Formula	Space group	experiment	Method	Remark	top zone-centre optical mode [cm-1]
K₂Hg₃Sn₂F₁₂	C2/m, no. 12	-	r2SCAN meta-GGA	without LO-TO splitting	586
Cs₃AsO₄	R3m, no. 160	-	r2SCAN meta-GGA	without LO-TO splitting	800
SnIBr	P21/c	-	r2SCAN+rVV10	without LO-TO splitting	167
KC₄N₃	Pmmn, no. 59	-	r2SCAN meta-GGA	without LO-TO splitting	2285
Sr3CdZn5O9	Cc	-	r2SCAN meta-GGA	without LO-TO splitting	568
BaZn₂V₂O₈	P3̄, no. 147	-	r2SCAN meta-GGA	without LO-TO splitting	995
LiBH₄	Cc, no. 9	-	r2SCAN meta-GGA	without LO-TO splitting	2491
NaBeAlN2	P2/m	-	r2SCAN meta-GGA	without LO-TO splitting	849
Na3TaO4	C2/m	-	r2SCAN meta-GGA	without LO-TO splitting	802
KSc(SO4)2	P-3	-	r2SCAN+rVV10	without LO-TO splitting	1301
Li₂CaPbF₆	Fm3̄m, no. 225	-	HSE06 hybrid DFT	without LO-TO splitting	497
SrCaZr₂O₆	P4₂mc, no. 105	-	DFT (PBEsol)	without LO-TO splitting	770
Ba₃AsN	P6₃/mmc, no. 194	-	r2SCAN+rVV10	without LO-TO splitting	473
CsAuF₂	P4/mmm, no. 123	-	r2SCAN meta-GGA	without LO-TO splitting	524
Zr3N4	R-3m	-	r2SCAN+rVV10	without LO-TO splitting	689
RaPb2F6	P-3m1	-	HSE06 hybrid DFT	without LO-TO splitting	313
RbBiS2	R-3m	-	r2SCAN meta-GGA	without LO-TO splitting	253
Na₅AuSe₁₂	P2₁, no. 4	-	r2SCAN+rVV10	without LO-TO splitting	266
BaCaCdSb₂	Cmc2₁, no. 36	-	r2SCAN+rVV10	without LO-TO splitting	219
Li₃LuF₆	C2/m, no. 12	-	r2SCAN+rVV10	without LO-TO splitting	516
Ho₂MgTiO₆	P2₁/m, no. 11	-	DFT (PBEsol)	without LO-TO splitting	709
ZrIrSb	F4̄3m, no. 216	-	r2SCAN meta-GGA	without LO-TO splitting	202
wolframite-type GaTaO₄	-	-	r2SCAN meta-GGA	without LO-TO splitting	841
CuBO₂	R3̄m, no. 166	-	HSE06 hybrid DFT	without LO-TO splitting	944
(H3O)LiSO4	P1	-	r2SCAN meta-GGA	without LO-TO splitting	2928
zincblende GeSi	F4̄3m, no. 216	Si0.5Ge0.5 (diamond-type random alloy, Fd-3m): highest zone-centre phonon = 490 cm⁻¹ (film, 300 K, Raman scattering)	r2SCAN+rVV10	without LO-TO splitting	418
NaInSi2O6	C2/c	-	HSE06 hybrid DFT	without LO-TO splitting	1049
SnO2	C2/m	SnO2 (rutile, P42/mnm): highest zone-centre phonon = 776 cm⁻¹ (single crystal, B2g, Raman)	r2SCAN+rVV10	without LO-TO splitting	772
Na₈(HPO₄)(PO₄)₂	Pmn2₁, no. 31	-	r2SCAN meta-GGA	without LO-TO splitting	3638
GaTeCl	Pnnm, no. 58	-	r2SCAN+rVV10	without LO-TO splitting	369
CsUVO₆	Pbcm, no. 57	-	r2SCAN meta-GGA	without LO-TO splitting	1018
LuAuTe₂	P4̄2₁m, no. 113	-	r2SCAN meta-GGA	without LO-TO splitting	155